DFT results

With GGA-PBEsol, we obtain for Mg2ScWS3O3 (P1) a volume of 15.6 Å³/atom.
With r²SCAN, we obtain for In₂Al₅P₃Bi₄ (R3m, #160) a lowest optical phonon at the zone centre (negative if imaginary) of 18.21 cm⁻¹.
Calculations on Cu3Au-type Pt₃In ((111) in-plane biaxial strain of -0.8%) with LDA yield a volume of 15.4 Å³/atom. In the lab, unstrained Pt3In (Pm-3m) shows a volume of 15.86 Å³/atom (diffraction).
Calculations on MnCu (P4/mmm, #123) (keeping the MnPd lattice) with GGA-PBEsol yield a net magnetic moment of 0.00 μB/atom.
Calculations on LaYGeSe (R3m, #160) with GGA-PBEsol yield a volume of 26.3 Å³/atom.
With r²SCAN, we obtain for body-centered cubic tantalum ((111) in-plane biaxial strain of -0.5%) a resistivity from phonons at 300 K (in the basal plane) of 14.20 μΩ cm, a resistivity from phonons at 300 K (along c) of 14.18 μΩ cm, an electron-phonon coupling constant λ of 1.017 and an electrons' mean free path at 300 K of 3.381 nm. Experimentally, unstrained Ta (Im-3m) has a resistivity of 13.4 μΩ cm (293 K) and an electron–phonon coupling constant of 0.65 (by McMillan's formula, from Tc and Debye temperature, mu* = 0.13). Experimentally, unstrained Ta (bcc, Im-3m) has a resistivity of 12.45 μΩ cm (298 K).
Calculations on ordered CaTe₀.₂Se₀.₈ (Immm, #71) with HSEsol yield a computed band gap of 2.54 eV.
With PET-MAD-S 1.6 (machine-learned potential), we obtain for CdZn₂S₃ (I-4m2, #119) ((001) in-plane biaxial strain of -1.5%) an energy relative to the unstrained cell of 2.228 meV/atom and a mean in-plane stress, positive in tension of -1.132 GPa.
With HSE, we obtain for Pd₃AuZn₄ (P4/mmm, #123) a computed band gap of 0.00 eV.
Calculations on ZnLaSn (I4/mmm, #139) with GGA-PBEsol yield a shear modulus (Hill average) of 32.90 GPa, a Young's modulus (Hill average) of 83.83 GPa, an elastic constant C11 of 106.0 GPa, an elastic constant C12 of 56.73 GPa, an elastic constant C13 of 26.80 GPa and an elastic constant C33 of 124.4 GPa.
Calculations on rhombohedral perovskite potassium niobate (+3% shear, axes [11-20] and [1-100]) with r2SCANh yield a computed smallest direct gap of 4.329 eV, an energy relative to the unstrained cell of 2.652 meV/atom and a shear stress of 2.313 GPa.
Calculations on LiCuZnSnS₂Se₂ (P1, #1) with HSE yield a computed band gap of 1.63 eV.
With HSE06+BSE, we obtain for CsMgSbCl6 (P312) a binding energy of the lowest direct exciton of 1.129 eV, an energy of the lowest bright exciton of 3.298 eV and a refractive index at 589 nm with excitons of 2.013.
Calculations on HfRuIrIn (F-43m) with GGA-PBEsol yield a density of states within about 0.2 eV of the Fermi level of 0.121 states/eV per atom.
Calculations on Cd₂Zn₃S₄Se (Imm2, #44) with HSE yield a computed smallest direct gap of 2.346 eV.
With HSE06+D3(BJ), we obtain for ordered NbSe₁.₅Te₀.₅ (P-6m2, #187) a formation energy of -0.84 eV/atom.
Calculations on Ti₂CGe (R3m, #160) with HSE yield a density of states within about 0.2 eV of the Fermi level of 0.336 states/eV per atom and a mean Fermi velocity of 6.077 10⁵ m/s.
Calculations on LaYCoNiSe₆ (R3, #146) with PET-OMat-S (machine-learned potential) yield a bulk modulus of 80 GPa.
Calculations on Y₆SbAs₃Se₂ (C2, #5) with vdW-DF2 yield a volume of 27.2 Å³/atom.
With GGA-PBEsol, we obtain for Mg2Zn3SSe4 (R3m) (remark: without LO-TO splitting) a highest zone-center phonon frequency of 347 cm-1.
Calculations on Sn₅GeSi₃C (Cm, #8) (P = 0.5 GPa) with PET-MAD-S 1.6 (machine-learned potential) yield a lowest optical phonon at the zone centre (negative if imaginary) of 51.54 cm⁻¹.
Calculations on Sc₂ZrAg₃ (P4/mmm, #123) with MN15-L yield a density of states within about 0.2 eV of the Fermi level of 1.020 states/eV per atom.
Calculations on Cs₃Ag₃As₂ (R-3m, #166) with r2SCAN+D3(BJ)-ATM+SOC yield a mean electron effective mass of 0.40 m_e.
With GGA-PBEsol, we obtain for Pd₃In (Pm-3m, #221) ((111) in-plane biaxial strain of -1.5%) (remark: without LO-TO splitting) a highest zone-center phonon frequency of 217 cm-1.
With optB86b-vdW, we obtain for KCu₄P₃ (R-3m, #166) a formation energy of -0.12 eV/atom.
Calculations on V9TiRe2 (Cmmm) with HSE yield a density of states within about 0.4 eV of the Fermi level of 0.971 states/eV per atom and an energy of mixing from V3Re and V3Ti in the P4/mmm structure of 9.245 meV/atom.
Calculations on SrHfPt₂ (P4/mmm, #123) with GGA-PBEsol yield a volume of 21.0 Å³/atom.
Calculations on Nb₄CN (P-3m1, #164) with SevenNet-l3i5 (machine-learned potential) yield a bulk modulus of 220 GPa.
With HSE, we obtain for Lu₂Al₂GaN₅ (R-3m, #166) a computed band gap of 2.17 eV.
With GGA-PBEsol, we obtain for InAl3SbAs3 (P3m1) (+3% biaxial strain in the (10-10) plane, other dimensions held) an energy relative to the unstrained cell of 20.19 meV/atom and a mean in-plane stress, positive in tension of 3.907 GPa.
With GGA-PBEsol, we obtain for BaSn₂O₃ (C2/c, #15) a static dielectric constant of 18.4.
Calculations on KNaLiVTe₄ (I-4, #82) with SCAN+rVV10 yield a volume of 33.4 Å³/atom.